Simulation summary

TiRu₂MoN₄ (P3̄m1), same cell size and shape as CrRu₂MoN₄ by TASK → density of states within about 0.2 eV of the Fermi energy 0.708 states/eV per atom
discandium trisulfide (Fddd), under 1 GPa by r²SCAN+D3(BJ) → calculated lowest direct band-gap energy E_dir 1.274 eV; vs lab value: Sc2S3 (Fddd) at ambient pressure: band gap = 2.8 eV
TaSn₃Se₈ (P3m1) by HSE06 hybrid DFT (remark: doubtful: the average over energy may be far from the value at the Fermi level itself, and can even change the other way) → density of states within about 0.4 eV of the Fermi energy 0.166 states/eV per atom
C₄HN₅ (P2₁/c), uniaxial strain ε = +1.5% along [100] by rVV10 → average volume per atom 12 Å^3/atom; vs lab value: unstrained C4HN5 (P21/c): volume = 12.72 Å³/atom (200 K, diffraction)
Cs₄WO₅ (I4) by DD-PBE0 → calculated band gap E_g 5.6 eV
CoAgCu3 (R3m), -2% biaxial strain in the (0001) plane by EAM (force field) → energy relative to the unstrained structure 7.164 meV atom⁻¹, mean in-plane stress (negative in compression) -4.648 GPa
MgRh₄Al₃ (Cmmm), +1% (001) biaxial strain by r2SCAN meta-GGA → average volume per atom 14 Å^3/atom
Ba4SbTe2F (I4/mmm) by r2SCAN meta-GGA → Voigt–Reuss–Hill shear modulus 16.72 GPa, modulus of elasticity (Hill average) 41.51 GPa, C11 71.56 GPa, C12 8.22 GPa, C13 8.23 GPa
GeBi₂Sb₂S₇ (P3̄m1) by rVV10 → bulk elastic modulus 41 GPa
Sn₂SeTe, nanosheet, under an in-plane biaxial strain of +2% by DFT (PBEsol) → electron band mass 0.11 m_e
ZrAuAl (Imma) by EAM (force field) → Voigt–Reuss–Hill shear modulus 25.93 GPa, modulus of elasticity (Hill average) 72.71 GPa, Poisson's ratio ν_H in the Hill approximation 0.402, isotropic aggregate V_P 4.184 km s⁻¹, shear sound speed (polycrystalline) 1.693 km s⁻¹, elastic-constant Debye temperature T_D 212.8 K
La2Ni4PdSi3 (P-4m2) by r2SCAN meta-GGA → average volume per atom 16 Å^3/atom
Ge₂Sn₃C₃ (Pm), uniaxial strain ε = -0.75% along [100] by r2SCAN meta-GGA → average volume per atom 18 Å^3/atom
PbGe₂Si₅ (Pmm2) by DFT-LDA → ΔH_f 0.2 eV atom⁻¹
In₅AlAs₄Sb₂ (Pmm2), +3.6% shear, axes [010] and [100] by r2SCAN meta-GGA → energy relative to the unstrained structure 2.278 meV atom⁻¹, shear stress τ 0.686 GPa
La2Ir3RhGe4 (P-4m2), at 10 GPa by r2SCAN meta-GGA (remark: doubtful: the k-mesh, or the interpolation on it, may be too coarse) → density of states within about 0.2 eV of the Fermi energy 0.511 states/eV per atom
bismuth selenide chloride (P2₁/m) by rev-vdW-DF2 → average volume per atom 30 Å^3/atom
C₁₄H₈Se₂ (P2₁/c), (100) plane strained biaxially by +2%, remaining dimensions unchanged by DFT-LDA → calculated lowest direct band-gap energy E_dir 2.353 eV
MgGa₂SnN₄ (Pmm2) by GLLB-SC → calculated lowest direct band-gap energy E_dir 1.738 eV
NiAgCu₁₂Ge₂ (Imm2), -2.4% (001) biaxial strain by r2SCAN meta-GGA → lattice constant a 5.049 Å, lattice constant b 8.238 Å, c lattice constant 9.172 Å, volumetric mass density 9.351 g/cm^3, average nearest-neighbor distance ⟨d_NN⟩ 2.486 Å, minimum distance from Cu to its nearest neighbors 2.455 Å
TaTiMn4B2 (Amm2), +2.4% uniaxial strain along [100] by CHGNet 0.3.0 (machine-learned potential) (remark: doubtful: it relaxed to a cell whose proportions differ from the given one's by over 8%) → average volume per atom 11 Å^3/atom
Mn₃Co₃Pt₂Ni₂ (P4mm) by HSE06 hybrid DFT (remark: doubtful: the cell isn't fully relaxed) → total magnetic moment per atom 2.1 μ_B/atom
MgMoN₂ (P6₃/mmc) by DFT (PBEsol) → harmonic mean of the directional hole effective masses 0.408 m_e
Nb₃Al₂Mo₄ (P3̄m1) by MACE-MPA-0 (machine-learned potential) → ΔH_f -0.1 eV atom⁻¹